| crystal | space group | system | functional | result | experimental value |
|---|---|---|---|---|---|
| Mg3ZnO4 | Pmm2, orthorhombic | - | r²SCAN | isotropic average of the lattice thermal conductivity tensor at 300 K 28.06 W/(m·K); direction-averaged lattice contribution to the thermal conductivity at 300 K with every element isotopically pure 29.01 W/(m·K) | - |
| RuIn3 | P42/mnm | - | PET-OMat-S (machine-learned potential) | isotropic average of the lattice thermal conductivity tensor at 300 K 3.281 W/(m·K); lattice thermal conductivity κ_⊥ (normal to c) at 300 K 3.474 W/(m·K); phonon thermal conductivity along the c-axis at 300 K 2.896 W/(m·K); direction-averaged lattice contribution to the thermal conductivity at 300 K with every element isotopically pure 3.292 W/(m·K) | thermal conductivity = 2 W/(m K) (polycrystal, 290 K, steady state), thermal conductivity = 5.5 W/(m K) (300 K, less the electrons' part, lattice part) |
| YVO4 | I4_1/amd, tetragonal | - | PET-OMAD-S (machine-learned potential) | isotropic average of the lattice thermal conductivity tensor at 300 K 7.628 W/(m·K); lattice thermal conductivity κ_⊥ (normal to c) at 300 K 6.178 W/(m·K); phonon thermal conductivity along the c-axis at 300 K 10.53 W/(m·K); direction-averaged lattice contribution to the thermal conductivity at 300 K with every element isotopically pure 7.639 W/(m·K) | thermal conductivity = 12.1 W/(m K) (along c, 295 K, quasi-one-dimensional flash method), thermal conductivity = 8.9 W/(m K) (in the basal plane, 295 K, quasi-one-dimensional flash method) |
| Se | R-3, rhombohedral | - | PET-OMat-S+D3(BJ) (machine-learned potential) | isotropic average of the lattice thermal conductivity tensor at 300 K 1.238 W/(m·K); lattice thermal conductivity κ_⊥ (normal to c) at 300 K 1.573 W/(m·K); phonon thermal conductivity along the c-axis at 300 K 0.567 W/(m·K); direction-averaged lattice contribution to the thermal conductivity at 300 K with every element isotopically pure 1.258 W/(m·K) | Se (A8, P3121): thermal conductivity = 4.52 W/(m K) (along c); Se (gray (trigonal), P3121): thermal conductivity = 1.31 W/(m K) (in the basal plane, 298 K); Se (phase not stated): thermal conductivity = 2 W/(m K) (single crystal, 298 K, undoped) |
| Cu4TiS4 | I-42m, tetragonal | - | PET-OMat-S (machine-learned potential) | isotropic average of the lattice thermal conductivity tensor at 300 K 3.260 W/(m·K); lattice thermal conductivity κ_⊥ (normal to c) at 300 K 3.511 W/(m·K); phonon thermal conductivity along the c-axis at 300 K 2.756 W/(m·K); direction-averaged lattice contribution to the thermal conductivity at 300 K with every element isotopically pure 3.281 W/(m·K) | - |
| zinc-blende CdSe | F-43m, cubic | - | GGA-PBEsol | isotropic average of the lattice thermal conductivity tensor at 300 K 9.274 W/(m·K); direction-averaged lattice contribution to the thermal conductivity at 300 K with every element isotopically pure 9.615 W/(m·K) | CdSe (P63mc): thermal conductivity = 9 W/(m K) (300 K, approximate) |
| delafossite AgAlO2 | R-3m | -1.6% biaxial strain in the (0001) plane | PET-MAD-S 1.6+D3(BJ) (machine-learned potential) | isotropic average of the lattice thermal conductivity tensor at 300 K 61.03 W/(m·K); lattice thermal conductivity κ_⊥ (normal to c) at 300 K 67.36 W/(m·K); phonon thermal conductivity along the c-axis at 300 K 48.36 W/(m·K); direction-averaged lattice contribution to the thermal conductivity at 300 K with every element isotopically pure 61.89 W/(m·K) | - |
| TiSi3C4 | R3m, rhombohedral | at 8 GPa | PET-MAD-S 1.6 (machine-learned potential) | isotropic average of the lattice thermal conductivity tensor at 300 K 198.2 W/(m·K); lattice thermal conductivity κ_⊥ (normal to c) at 300 K 254.0 W/(m·K); direction-averaged lattice contribution to the thermal conductivity at 300 K with every element isotopically pure 232.0 W/(m·K) | - |